Formula & Space group & Case & Functional & Remark & Result & experimental value \\
\hline
Y2Ti2SiGe & Imma & - & vdW-DF3-opt1 & - & density of states within about 0.4 eV of the Fermi level 1.082 states/eV per atom; energy of mixing from YTiGe and YTiSi in the P4/nmm structure 0.038 meV/atom & - \\
InP (indium phosphide) & - & - & CHGNet 0.3.0 (machine-learned potential) & - & volume 26.4 Å³/atom & volume 25.03 Å³/atom (diffraction) \\
Ag1 Bi1 F4 & No. 123 & - & HSE06+BSE & - & binding energy of the lowest direct exciton 0.950 eV; refractive index at 589 nm with excitons 1.831 & - \\
Al1 N7 Sc6 & No. 139 & - & HSE06 & - & calculated band gap 0.97 eV & - \\
Bi1 O6 Sb1 Sr2 & No. 148 & at a pressure of 4 GPa & evGW0@r2SCAN & - & calculated smallest direct gap 4.666 eV & - \\
Mg2 Pb1 S4 Sn1 & No. 25 & - & HSE06 & - & volume 21.9 Å³/atom & - \\
CoPd3 & P4/mmm & - & MEAM (force field) & - & lowest optical phonon at the zone centre (negative if imaginary) 105.6 cm⁻¹ & - \\
ordered Sn0.75Ge0.25S0.5Se1.5 & No. 156 & under biaxial strain of +1.6% in the (0001) plane & r2SCAN+D3(BJ) & - & strain normal to the (0001) plane -1.407 % & - \\
Sn2 Te6 Ti1 & No. 164 & - & BEEF-vdW & without LO-TO splitting & highest zone-center phonon frequency 211 cm-1 & - \\
CoRh2In & Fm-3m & - & LDA & - & density of states within about 0.2 eV of the Fermi level 1.551 states/eV per atom; mean Fermi velocity 1.370 10⁵ m/s; spin polarisation near the Fermi level -86.69 %; largest spin moment on one atom 1.891 μB & - \\
YLuV2O8 & I-4 & - & SevenNet-0 (machine-learned potential) & - & lowest optical phonon at the zone centre (negative if imaginary) 109.6 cm⁻¹ & - \\
ZrSi2C3 & P3m1 & - & r2SCAN & - & formation energy -0.18 eV/atom & - \\
Al2 Cu1 Ti1 & No. 119 & - & PET-OMat-S (machine-learned potential) & - & volume 15.0 Å³/atom & - \\
Hf1 Ir1 Sn1 & No. 216 & - & LDA & - & density of states within about 0.2 eV of the Fermi level 1.317 states/eV per atom; mean Fermi velocity 2.637 10⁵ m/s & - \\
Al2 Ba1 O6 Sn1 & No. 164 & - & SevenNet-0+D3(BJ) (machine-learned potential) & without LO-TO splitting & highest zone-center phonon frequency 964 cm-1 & - \\
Au1 Ga1 O2 & No. 166 & at a pressure of 15 GPa & r2SCAN & - & calculated band gap 0.37 eV & - \\
CuAg2Ni3O6 & C2/m & - & LDA & doubtful: it includes the strain energy of another functional's geometry & energy of mixing from CuNiO2 and AgNiO2 in the C2/m structure 42.38 meV/atom & - \\
ordered Mg0.6Zn0.4Te & No. 119 & - & r2SCAN+D3(BJ) & - & mean electronic relative permittivity 5.971; long-wavelength refractive index (mean over directions) 2.444; birefringence (extraordinary less ordinary index) -0.037 & - \\
Ag2 Au3 In1 & No. 187 & - & r2SCAN+SOC & - & formation energy 0.02 eV/atom & - \\
Nb3 Pd2 & No. 139 & (001)-plane biaxial strain: +3%, cell clamped out of plane & PET-OMat-S (machine-learned potential) & - & energy relative to the unstrained cell 34.24 meV/atom; mean in-plane stress, positive in tension 10.09 GPa & - \\
O8 Sn3 Zr1 & No. 47 & - & HSE06 & - & calculated band gap 3.33 eV & - \\
N4 Nb2 V1 Zr1 & No. 156 & - & PBEsol & - & density of states within about 0.2 eV of the Fermi level 0.267 states/eV per atom; shear modulus (Hill average) 180.1 GPa; Young's modulus (Hill average) 453.6 GPa; elastic constant C11 564.8 GPa; elastic constant C12 188.7 GPa; elastic constant C13 170.1 GPa & - \\
Au2 Cu1 La3 Mg3 Zn3 & No. 44 & - & AM05 & doubtful: it includes the strain energy of another functional's geometry & energy of mixing from MgLaCuZn and MgLaAuZn in the F-43m structure 0.877 meV/atom & - \\
C1 N1 Nb2 Ta2 & No. 156 & under biaxial strain of +1% in the (11-20) plane & r2SCAN & - & strain normal to the (11-20) plane -0.698 % & - \\
Cu1 Ta2 W2 & No. 12 & constrained to the Ta2W2Mo lattice & PET-MAD-S 1.6 (machine-learned potential) & without LO-TO splitting & highest zone-center phonon frequency 175 cm-1 & - \\
C4 S6 & No. 14 & - & rVV10 & - & lattice constant a 5.753 Å; lattice constant b 6.691 Å; lattice constant c 10.43 Å; density 2.090 g/cm³; mean distance to the nearest neighbour 1.637 Å; β of the conventional cell 108.0 ° & a = 5.805 Å (293 K, X-ray diffraction, on the paper's own axes) \\
C1 N2 Nb4 Ta2 & No. 5 & - & PBEsol & - & volume 13.3 Å³/atom & - \\
Ba2Zn4Al2SiGe & Amm2 & -2.25% uniaxial strain along [001] & r2SCAN & - & volume 21.6 Å³/atom & - \\
Mo4 Ru3 W1 & No. 139 & - & r2SCAN & - & density of states within about 0.2 eV of the Fermi level 1.323 states/eV per atom & - \\
CaO2 (calcium peroxide) & No. 15 & +1% axial strain in the [010] direction & SOGGA11 & - & mean electronic relative permittivity 3.228; long-wavelength refractive index (mean over directions) 1.797 & unstrained CaO2 (tetragonal, I4/mmm): refractive index 1.895 (at 589 nm) \\
F6 Ni1 Sn1 & No. 148 & at a pressure of 2.5 GPa & PBEsol+U & without LO-TO splitting & highest zone-center phonon frequency 571 cm-1 & - \\
Ba2 Bi1 La1 O6 & No. 148 & - & SCAN0 & - & calculated smallest direct gap 5.165 eV & Ba2 Bi1 La1 O6 (monoclinic double perovskite, C2/m): optical gap 1.77 eV (powder, diffuse reflectance) \\